DFT results

B32 lithium aluminide by DFT-PBE -> lattice parameter along the a axis 6.355 angstrom [observed: a = 6.36 Å (B32 (NaTl type))]
eitelite Na₂Mg(CO₃)₂ by HSE06+D3 -> theoretical direct band gap 6.82 eV
tetragonal erbium orthophosphate by BLYP -> V/N 12 Å³/atom [observed: volume 11.73 Å³/atom (diffraction)]
lanthanum tritelluride (LaTe₃) (Cmcm) by vdW-DF-cx -> lattice parameter along the a axis 4.390 angstrom, unit-cell parameter b 26.057 angstrom, lattice constant c 4.386 angstrom [observed: a = 4.405, c = 4.42 Å (on the paper's own axes)]
cubic perovskite KMnF3 (Pm-3m) by DFT-PBEsol -> V/N 14 Å³/atom [observed: volume 14.70 Å³/atom (298 K, diffraction)]
B-type samaria by revPBE+D3 -> V/N 15 Å³/atom [observed: volume 14.97 Å³/atom (diffraction)]
Ti2SnC MAX phase (P63/mmc) by optB88-vdW -> lattice parameter along the a axis 3.176 angstrom, lattice constant c 13.715 angstrom [observed: a = 3.163, c = 13.679 Å (211 MAX phase)]
Eu3Fe5O12 (Ia-3d) by DFT-HSE06 -> ΔHf -2.3 eV/atom
lithium tetrafluoroberyllate (Li₂BeF₄) (R3̄) by rev-vdW-DF2 -> lattice parameter along the a axis 13.389 angstrom, lattice constant c 8.964 angstrom [observed: a = 13.19, c = 8.87 Å (H1_3 type)]
antiferroelectric potassium cyanide by r2SCAN-L -> ΔHf -0.4 eV/atom [observed: KCN (Fm-3m): formation enthalpy -113 kJ/mol (298 K)]
inverse spinel magnesium ferrite (Imma) by r2SCAN+U -> theoretical bandgap 1.8 eV
galena (lead(II) sulfide) (Fm3̄m), using the r2SCAN-rVV10 relaxed structure by G0W0 from PBE -> theoretical bandgap 0.8 eV [observed: band gap 0.4 eV (298 K)]
GdScS₃ (Pnma) by revPBE+D3 -> ΔHf -2.2 eV/atom
Ta₄AlC₃ MAX phase by optB86b-vdW -> lattice parameter along the a axis 3.089 angstrom, lattice constant c 24.627 angstrom [observed: a = 3.08, c = 23.7 Å (MAX phase)]
zircon-type thulium orthophosphate by HSE06+D3 -> bulk modulus K 169 GPa [observed: bulk modulus 144 GPa (zircon, 300 K, high-pressure XRD)]
chromium gallium carbide (Cr₂GaC) (P6₃/mmc) by rev-vdW-DF2 -> shear modulus (isotropic average) 118 GPa, Young's modulus of a randomly oriented polycrystal 291 GPa, Poisson's ratio (polycrystalline average) 0.227, C11 318 GPa, C12 80.0 GPa, C13 119 GPa
jeppeite (potassium hexatitanate) (C2/m) by RPBE -> lattice parameter along the a axis 16.037 angstrom, unit-cell parameter b 3.843 angstrom, lattice constant c 9.336 angstrom, unit-cell angle β 100.88 degrees
fcc calcium (Fm3̄m) by B3LYP -> lattice parameter along the a axis 5.580 angstrom [observed: a = 5.57 Å (α, fcc, electrolytic)]
monoclinic zinc tungstate by HSE06+D3 (remark: of the electrons alone, at long wavelengths) -> refractive index 2.12, Δn 0.133 [observed: refractive index 2.2]
Ba₂SmInSe₅ (Cmc2₁) by revPBE -> ΔHf -1.6 eV/atom
magnesium bromide (MgBr₂) (P3̄m1) by OFR2 -> theoretical direct band gap 4.79 eV [observed: band gap 8.2 eV]
chalcopyrite AgAlS2 (I-42d) by DFT (LDA) -> lattice parameter along the a axis 5.553 angstrom, lattice constant c 10.409 angstrom [observed: a = 5.707, c = 10.28 Å (chalcopyrite, 298 K)]
cubic magnesium stannide by DFT-PBEsol -> bulk modulus K 44 GPa [observed: bulk modulus 41.3 GPa (Voigt average from measured stiffnesses)]
potassium disilicate (K₂Si₂O₅) (Cc) by r2SCAN0 -> lattice parameter along the a axis 16.415 angstrom, unit-cell parameter b 11.213 angstrom, lattice constant c 9.926 angstrom, unit-cell angle β 116.30 degrees
CsGdZnTe₃ (Cmcm), using the r2SCAN-rVV10 relaxed structure by DFT-HSE06 -> theoretical direct band gap 2.15 eV [observed: band gap 2.13 eV (single crystal, single-crystal optical absorption)]
MnV2O4 (Fd-3m) by DFT-r2SCAN -> lattice parameter along the a axis 8.473 angstrom [observed: a = 8.521 Å (powder XRD)]
sodium trihydrogen selenite (NaH₃Se₂O₆) (P2₁/c) by DFT (LDA) -> V/N 11 Å³/atom
monoclinic gallium(III) oxide by r2SCAN+D4 -> shear modulus (isotropic average) 80.4 GPa, Young's modulus of a randomly oriented polycrystal 211 GPa, Poisson's ratio (polycrystalline average) 0.311, C11 247 GPa, C12 127 GPa, C13 143 GPa [observed: shear modulus 88 GPa (β, 298 K, Voigt average of measured single-crystal stiffnesses), Young's modulus 228 GPa (β, 298 K, Voigt average of measured single-crystal stiffnesses), Poisson's ratio 0.295 (β, 298 K, Voigt average of measured single-crystal stiffnesses)]
GdRh₂Si₂ (I4/mmm) by BLYP -> V/N 17 Å³/atom
β-K2SO4-type barium orthosilicate by DFT-PBE -> V/N 16 Å³/atom [observed: volume 15.84 Å³/atom (diffraction)]
Rh₂FeSn (I4/mmm) by optB88-vdW -> total magnetic moment per atom 1.0 Bohr magnetons per atom [observed: saturation moment per atom 0.925 μB]
L12 Pd3Sn (Pm-3m) by PBE0 -> lattice parameter along the a axis 3.997 angstrom [observed: a = 3.974 Å (polycrystal, powder XRD)]